Within r2SCAN+rVV10, Ga2Se2S [Imm2] is found to have a net magnetic moment μ of 0.00 μB/atom. Ra3Pt2 [R-3m] was studied in isotropic Eliashberg theory in PBEsol, where its isotropic Migdal–Eliashberg critical temperature equals 0.0 K. Experimentally, Ti2AlC (P63/mmc) has a density of 4.11 g/cm³ (theoretical density from lattice parameters). Ti2AlC MAX phase [P63/mmc] was studied in r²SCAN, where its crystal density equals 4.04 g cm⁻³, its decomposition energy (negative if stable) equals -13 meV per atom, its cohesive energy equals 5.94 eV per atom and its DOS(EF) equals 0.31 per eV per atom. NaY4C2H [R-3m] was studied in r2SCAN+rVV10, where its volume per atom equals 21.3 Å3/atom. Within HSE06, O3-NaCoO2 [R-3m] is found to have a computed energy gap of 4.10 eV. Within r²SCAN, MgB2O4 [I-4] is found to have a formation energy from the elements of -2.71 eV per atom. As measured, LiSrH3 (Pm-3m) has a density of 2.877 g/cm³ (perovskite, X-ray powder diffraction). Within r²SCAN, inverse perovskite LiSrH3 [Pm-3m] is found to have a crystal density of 2.96 g cm⁻³, a decomposition energy (negative if stable) of -23 meV per atom and a cohesive energy of 2.68 eV per atom. RbNa3Mg4F12 [Pmc21] was studied in r²SCAN, where its net magnetic moment μ equals 0.00 μB/atom. BaP2O6 [P1] was studied in at 0 K, r2SCAN, where its maximum rij^S equals 3.74 pm/V, its maximum clamped electro-optic figure of merit n³r equals 14.9 pm/V and its max. n³r^S/ε (ε parallel to the field) equals 2.30 pm/V. Within r²SCAN, CsAsO2 [Pbcm] (element: As) is found to have a Vzz(As) of -32.08 10²¹ V/m², an EFG asymmetry parameter η at As of 0.24, a nuclear quadrupole coupling constant (NQCC) of ⁷⁵As of 241.2 MHz and a ⁷⁵As NQR frequency of 121.7 MHz. Within r2SCAN+rVV10, In2Se2S [Cc] is found to have a volume per atom of 28.1 Å3/atom. Within a learned potential, at 300 K with vibrations, on a structure that the potential relaxed and DFT didn't, Ba2Au17 [R-3m] is found to have a finite-temperature volume V at room temperature (MLIP, vibrations included) of 19.81 Å3/atom. PdAgH2 [R-3m] was studied in anisotropic Eliashberg theory in PBEsol, where its superconducting critical temperature Tc (anisotropic Migdal–Eliashberg) equals 0.7 K. When BaMnGe (P4/nmm) is measured, the ordered moment is 3.7 μB (powder, for Mn, neutron diffraction). BaMnGe [P4/nmm] was studied in r2SCAN+rVV10, where its maximum on-site magnetic moment equals 4.06 μB, its saturation magnetisation μ_0M_s equals 0.00 T, its absolute value of the spin polarization at EF equals 0.0 % and its energy change from FM to the most stable non-FM ordering equals -223 meV per magnetic atom. Within r²SCAN, CdZnSi2O6 [C2/c] is found to have a volume per atom of 11.2 Å3/atom. Within r²SCAN, InSnF3 [P21/c] is found to have a volume per atom of 20.9 Å3/atom. Li2Sb [F-43m] was studied in r²SCAN, where its net magnetic moment μ equals 0.00 μB/atom. NaBO2 [P21/c] was studied in PBEsol, where its computed energy gap equals 4.42 eV. When BiBr3 (C2/m) is measured, the volume is 36.37 Å³/atom (diffraction). BiBr3 [R-3] was studied in r2SCAN+rVV10, where its volume per atom equals 35.2 Å3/atom. LuInF6 [R-3] was studied in HSE06, where its computed minimum vertical gap between the valence and conduction bands equals 8.13 eV. Within PBEsol, TlIn(OH)4 [C2] is found to have a net magnetic moment μ of 0.00 μB/atom. LuRuCH [Pmmm] was studied in r²SCAN, where its crystal density equals 10.17 g cm⁻³, its decomposition energy (negative if stable) equals 93 meV per atom, its cohesive energy equals 5.51 eV per atom and its DOS(EF) equals 0.33 per eV per atom. Within r2SCAN+rVV10, CdIn4I2Br4 [P4/mnc] is found to have a formation energy from the elements of -0.72 eV per atom. Within r²SCAN, Li3RhHg4 [Im-3m] is found to have a computed energy gap of 0.00 eV.